Sr3MnN3 (P6_3/m, No. 176)
functional: GGA-PBEsol
computed band gap: 0.00 eV

Hg2Zn2S3Te (Cm, No. 8)
functional: r²SCAN
computed band gap: 0.43 eV

C3S8 (P-1)
functional: r²SCAN+rVV10
computed band gap: 1.53 eV

tin monoxide (Pmn2_1, No. 31)
functional: r²SCAN+D3(BJ)
computed band gap: 1.67 eV
measured: SnO (P4/nmm): band gap 0.7 eV (indirect, approximate)

NiPd3 (Cmmm, No. 65)
functional: GGA-PBEsol
computed band gap: 0.00 eV

In6P4AsSb (P3m1, No. 156), -2% biaxial strain in the (0001) plane
functional: r²SCANh
computed band gap: 0.21 eV

BaRuO4 (I4_1/amd, No. 141)
functional: OFR2
computed band gap: 0.80 eV

MgIrCuZn (Pmmm, No. 47)
functional: TPSS
computed band gap: 0.00 eV

SnGeSeTe (R3m, No. 160), -2% biaxial strain in the (10-10) plane
functional: r²SCAN
computed band gap: 0.25 eV

bismuth niobate (Cmc2_1, No. 36)
functional: TASK
computed band gap: 3.26 eV
measured: BiNbO4 (Pnna): optical gap 3.08 eV (at an unstated temperature, by diffuse reflectance, on a polycrystal)

PbSnTeSe (Pmm2, No. 25), -1.5% uniaxial strain along [100]
functional: HSE
computed band gap: 0.26 eV

SrGaTaS5 (C2/c)
functional: mBEEF
computed band gap: 0.48 eV

Cu2GeTe3 (Imm2), -0.5% uniaxial strain along [001]
functional: MS1
computed band gap: 0.00 eV

Li4SiGeS6 (Cm, No. 8)
functional: HSE
computed band gap: 2.42 eV

Na3PTe4 (Pmn2_1, No. 31)
functional: MS0
computed band gap: 1.38 eV

Au2ClF3 (C2)
functional: LDA+SOC
computed band gap: 0.00 eV